Computed values

| formula | symmetry | system | observed | functional | remark | calculated band gap [eV] |
|---|---|---|---|---|---|---|
| CaH2O2 | - | free-standing 2D crystal, strained -1.5% along both in-plane axes | - | HSE06@PBE | - | 5.37 |
| WMoS4 | P-6m2 | +2% (0001) biaxial strain, out-of-plane dimension fixed | unstrained WMoS4 (alloy, P63/mmc): band gap = 1.4 eV (photoluminescence at ambient conditions) | GFN1-xTB (tight binding) | doubtful: it relaxed to a cell whose proportions differ from the given one's by over 8% | 0.55 |
| Zn2SnGeO6 | R3 | - | - | HSE06@PBE | - | 3.69 |
| Cu2WS2Se2 | Fmm2 | P = 6 GPa | - | r2SCAN+rVV10 | - | 0.63 |